{"compound": "CuPt-ordered GaAlAs2", "space_group": "R3m", "method": "DFT (LDA)", "mean electron effective mass [m_e]": 0.04}
{"compound": "WSeTe", "system": "ultrathin sheet, two layers, parallel, Te over a hollow", "method": "DFT (r2SCAN)", "remark": "doubtful", "ionization energy [eV]": 5.48}
{"compound": "monoclinic Ni4PtPdCo2", "space_group": "#10", "system": "1 + 1 superlattice", "method": "PW91", "density of states within about 0.4 eV of the Fermi level [states/eV per atom]": 1.312, "spin polarisation near the Fermi level [%]": -65.07, "largest spin moment on one atom [μB]": 1.824}
{"compound": "tetragonal Nb2Ta2CN2", "space_group": "#119", "system": "1 + 1 superlattice", "method": "rSCAN", "calculated band gap [eV]": 0.00}
{"compound": "ScInO3", "space_group": "P3m1", "system": "1 + 1 superlattice", "method": "rSCAN", "calculated band gap [eV]": 2.77}
{"compound": "WTe2", "system": "sheet, two layers, parallel, Te over a hollow", "method": "DFT (LDA)", "remark": "doubtful", "ionization energy [eV]": 4.91}
{"compound": "ScSbSe2Te", "system": "sheet, two layers, parallel, Te over Sb", "method": "PBE+D3(BJ)", "lattice constant a [Å]": 3.985, "mean distance to the nearest neighbour [Å]": 2.803, "height between the outermost atoms [Å]": 16.61, "spacing of the two layers' centres [Å]": 9.824}
{"compound": "trigonal AlYN2", "space_group": "#156", "method": "PET-MAD-S 1.6 (machine-learned potential)", "bulk modulus [GPa]": 138}
{"compound": "cubic perovskite CsCdF3", "space_group": "Pm-3m", "method": "DFT-PBEsol", "density [g/cm³]": 5.615, "mean distance to the nearest neighbour [Å]": 2.421, "lattice constant a [Å]": 4.471, "mean distance from Cd to its 6 nearest neighbours [Å]": 2.236, "experiment": "density 5.639 g/cm³ (perovskite (cubic), 298 K, X-ray), a = 4.467 Å (cubic perovskite, 300 K, synchrotron powder x-ray diffraction)"}
{"compound": "Ca3La3Pb2", "space_group": "R-3m", "system": "1 + 1 superlattice", "method": "PET-MAD-S 1.6 (machine-learned potential)", "formation energy [eV/atom]": -0.45}
{"compound": "monoclinic PdPtSiGe", "space_group": "#7", "system": "2 + 2 superlattice", "method": "DFT-PBE", "volume [Å³/atom]": 16.0}
{"compound": "InAlAsSb", "space_group": "Pmm2", "method": "DFT-PBEsol", "calculated band gap [eV]": 0.23}
{"compound": "Zr2S3Te", "space_group": "C2", "method": "GLLB-SC", "mean electron effective mass [m_e]": 1.03}
{"compound": "rock-salt TiN", "space_group": "Fm-3m", "method": "DFT-PBEsol", "lattice constant a [Å]": 4.204, "density [g/cm³]": 5.532, "mean distance to the nearest neighbour [Å]": 2.102, "mean distance from Ti to its 6 nearest neighbours [Å]": 2.102, "experiment": "a = 4.234 Å (rock salt (B1), powder, X-ray diffraction), density 5.4 g/cm³ (cubic, 293 K)"}
{"compound": "hexagonal AgTaS2", "space_group": "#186", "method": "MACE-MPA-0 (machine-learned potential)", "formation energy [eV/atom]": -0.73}
{"compound": "trigonal NbHfSi2C4", "space_group": "#156", "system": "2 + 2 superlattice", "method": "DFT-PBEsol", "volume [Å³/atom]": 12.6}
{"compound": "SnSb2Te4", "system": "ultrathin sheet, two layers, parallel, Te over a deeper Te", "method": "rev-vdW-DF2", "electron affinity [eV]": 4.53}
{"compound": "orthorhombic ordered Si0.5Ge0.5", "space_group": "#51", "system": "4 + 4 superlattice", "method": "Tersoff (force field)", "volume [Å³/atom]": 21.3}
{"compound": "trigonal Nb2Ti2ZrHfN6", "space_group": "#156", "system": "1 + 1 superlattice", "method": "DFT-PBEsol", "formation energy [eV/atom]": -1.70}
{"compound": "orthorhombic VTiSi2", "space_group": "#71", "method": "revTPSS", "remark": "doubtful: it includes the strain energy of another functional's geometry", "formation energy [eV/atom]": -0.54}
{"compound": "SbBiSeTe2", "system": "ultrathin sheet, two layers, turned 180°, Te over Te", "method": "PBEsol+D3", "remark": "doubtful", "ionization energy [eV]": 4.90}
{"compound": "orthorhombic Y2Ca2RbCsTe6", "space_group": "#38", "system": "1 + 1 superlattice", "method": "MACE-MPA-0 (machine-learned potential)", "shear modulus (Hill average) [GPa]": 7.94, "Young's modulus (Hill average) [GPa]": 20.40, "highest zone-centre vibration of the computed cell [cm⁻¹]": 227.5, "Poisson's ratio (Hill average)": 0.285, "longitudinal speed of sound in a polycrystal [km/s]": 2.501, "transverse speed of sound in a polycrystal [km/s]": 1.371}
{"compound": "orthorhombic HfYC4", "space_group": "#47", "method": "DFT-PBEsol", "formation energy [eV/atom]": 0.18}
{"compound": "GaS", "system": "sheet, two layers, parallel, S over S", "method": "LDA+SOC", "ionization energy [eV]": 6.24}
{"compound": "tetragonal In4P2SbAs", "space_group": "#115", "system": "1 + 1 superlattice", "method": "PET-OMat-S (machine-learned potential)", "elastic constant C44 [GPa]": 32.75, "Poisson's ratio (Hill average)": 0.279, "Vickers hardness (empirical estimate) [GPa]": 3.731, "longitudinal speed of sound in a polycrystal [km/s]": 4.002, "transverse speed of sound in a polycrystal [km/s]": 2.216, "elastic Debye temperature [K]": 237.6}
{"compound": "VSSe", "system": "sheet, two layers, parallel, Se over V", "method": "PBE+D3(BJ)", "density of states within about 0.2 eV of the Fermi level [states/eV per atom]": 0.582, "spin polarisation near the Fermi level [%]": -0.52, "largest spin moment on one atom [μB]": 0.571}
{"compound": "monoclinic SnZrSe4", "space_group": "#12", "method": "r2SCAN+D3(BJ)", "formation energy [eV/atom]": -0.95}
{"compound": "orthorhombic silicon disulfide", "method": "MACE-MPA-0+D3(BJ) (machine-learned potential)", "volume [Å³/atom]": 24.2, "experiment": "volume 24.65 Å³/atom (diffraction)"}
{"compound": "trigonal In2Ga2P2BiSb", "space_group": "#156", "system": "1 + 1 superlattice", "method": "PBE+D3(BJ)", "density of states within about 0.4 eV of the Fermi level [states/eV per atom]": 0.241}
{"compound": "SnS2 (tin disulfide)", "system": "ultrathin sheet, two layers, turned 180°, S over S", "method": "PBE+D3(BJ)", "electron affinity [eV]": 5.27}
{"compound": "GeSe (germanium selenide)", "system": "ultrathin sheet, two layers, parallel, Ge over Se", "method": "HSE06@PBE", "remark": "doubtful", "ionization energy [eV]": 6.27}
{"compound": "trigonal CuNi2Co", "space_group": "#156", "method": "PET-OMat-S (machine-learned potential)", "bulk modulus [GPa]": 187}